Cu2HgGeSe2Te2 (Fmm2), (110) surface, 8.9 Å film by HSE06 → ionisation energy 5.14 eV
iron digermanide, thin (100)-oriented layer, about 9 Å thick, with Si for the outermost Ge by PBEsol+DMFT → highest long-lived on-site d-electron moment in the paramagnetic (PM) phase 1.002 μB, instantaneous d-shell moment (maximum over sites) 1.937 μB, quasiparticle mass enhancement 2.066
rhombohedral molybdenum platinum nitride (MoPt₁₅N₃₂) (R3̄, no. 148) by BEEF-vdW (remark: doubtful: the moment doesn't fit the electron count, so bands are partly filled on this k-mesh) → largest local spin magnetic moment μ_spin 2.060 μB
monoclinic ordered Sc₀.₈₇₅Ga₀.₁₂₅N (C2/m, no. 12), neutral nitrogen-site vacancy (site 3 of 4), 32-atom cell by r2SCAN → computed largest spacing between adjacent energy levels near the Fermi level 0.595 eV, computed electronic gap between occupied and empty levels 0.000 eV
trigonal Mg₃IrCu₂ intermetallic (P3̄m1, no. 164), (101̄0) surface, 3.8 Å film by rev-vdW-DF2 → work function Φ 3.16 eV
tetragonal MoSn₂ intermetallic (I4/mcm, no. 140), neutral molybdenum-site vacancy, 24-atom cell, Mo-rich by r2SCAN → formation energy 0.96 eV
tetragonal Sr₂AgZn intermetallic (P4/mmm, no. 123), (110) surface, 10.9 Å film by HSE06 → work function Φ 2.72 eV
tetragonal NbRh₈ intermetallic (I4/mmm, no. 139), (100) surface, 8.1 Å film by HISS (remark: doubtful: it includes the strain energy of another functional's geometry) → specific surface energy 2.69 J m-2
monoclinic ordered Sr₀.₅Ca₀.₅O₂ (C2/m, no. 12) by r2SCAN+D4 (remark: doubtful: it relaxed to a cell whose proportions differ from the given one's by over 8%) → effective mass of electrons 0.74 m₀
orthorhombic iridium aluminum oxide (IrAlO₄) (Cmmm, no. 65) by MACE-MPA-0 (machine-learned potential) → compression modulus 173 GPa
tetragonal Ca₄BiTe₂Br (I4/mmm, no. 139), antimony dopant on a tellurium site, 1 in 10 by r2SCAN (remark: doubtful) → net spin magnetization integrated over the cell 0.247 μB, largest local spin magnetic moment μ_spin 0.044 μB
rhombohedral LaTlSeTe (R3m, no. 160) by HSE12s+SOC → computed energy band gap 1.67 eV
monoclinic AuAg₆In₂ intermetallic (C2/m, no. 12), neutral indium-site vacancy, 36-atom cell, from the pure elements by SevenNet-l3i5 (machine-learned potential) → formation energy 0.98 eV
tetragonal titanium nickel silicide (TiNi₉Si₂) (P4/mmm, no. 123) by SG4 → density of electronic states g(E) within roughly 0.4 eV on either side of the Fermi level 0.614 states/eV per atom
trigonal magnesium germanide (P31m, no. 157), neutral interstitial hydrogen, 27-atom cell, Ge-rich by SCAN (remark: doubtful: it includes the strain energy of another functional's geometry) → formation energy 0.33 eV
wolframite-type magnesium tungsten oxide (001) surface (P2/c, no. 13), 7.4 Å film by LAK → computed energy band gap 3.32 eV; vs experiment: MgWO4 (P2/c): optical gap 4.17 eV (at an unstated temperature, by ultraviolet–visible spectroscopy, on a sample made by solid-state reaction)